Calculations on monoclinic MoNb2Si3Ge3 (space group C2) with r2SCAN+SOC yield a mean atomic volume of 15.0 Å3/atom.
With DFT (r2SCAN), we obtain for cubic Cs2KRuC6N6 (space group Fm-3m) a mean atomic volume of 25.7 Å3/atom.
Measurements on HgS (F-43m) find a volume of 25.05 Å³/atom (diffraction). With MACE-MPA-0 (machine-learned potential), we obtain for HgS (space group P3m1) a mean atomic volume of 27.1 Å3/atom.
Calculations on Ta2P (space group Pnma) with OFR2 yield a mean atomic volume of 15.6 Å3/atom.
Calculations on trigonal BaRhO6I (space group P312) (15 GPa) with DFT (PBEsol) (remark: doubtful: two programs disagree under PBEsol) yield a mean atomic volume of 13.7 Å3/atom.
Calculations on tetragonal intermetallic CuIn5 (space group P4/mmm) (biaxially strained by -3% in the (100) plane) with DFT (PBEsol) yield a mean atomic volume of 22.1 Å3/atom.
With DFT (PBEsol), we obtain for trigonal intermetallic TiAgAl3 (space group P3m1) (5 GPa) a mean atomic volume of 17.0 Å3/atom.
With BLYP, we obtain for tetragonal intermetallic Rh4CuAl5 (space group P4/mmm) (biaxially strained by +2.4% in the (001) plane) a mean atomic volume of 14.4 Å3/atom.
Calculations on Pb4Cu4TeSSe4 (space group P-1) (+1.2% biaxial strain in the (100) plane) with vdW-DF3-opt2 yield a mean atomic volume of 23.2 Å3/atom.
Calculations on monoclinic calcium magnesium germanide Ca3Mg2Ge4 (space group C2/m) with SevenNet-0 (machine-learned potential) yield a mean atomic volume of 23.7 Å3/atom.
Calculations on tetragonal intermetallic RuRh8 (space group I4/mmm) (biaxially strained by -1% in the (001) plane) with DFT (PBEsol) yield a mean atomic volume of 13.3 Å3/atom.
With DFT (r2SCAN), we obtain for monoclinic Cd3Zn3S2Se4 (space group Pm) (biaxially strained by +1.6% in the (001) plane) a mean atomic volume of 25.0 Å3/atom.
With PET-OMat-S (machine-learned potential), we obtain for tetragonal intermetallic PtNi2Cu2Al5 (space group P4mm) a mean atomic volume of 13.0 Å3/atom.
Calculations on tetragonal intermetallic Au4Ag4Cd (space group I4/mmm) with DFT (PBEsol) yield a mean atomic volume of 17.1 Å3/atom.
With DFT (r2SCAN), we obtain for tetragonal intermetallic Mn4Ni5 (space group I4/mmm) (remark: not the ground state; doubtful) a mean atomic volume of 10.4 Å3/atom.
Calculations on tetragonal francium sodium lithium selenide Fr2NaLiSe2 (space group P-4m2) with PET-MAD-S 1.6 (machine-learned potential) yield a mean atomic volume of 32.7 Å3/atom.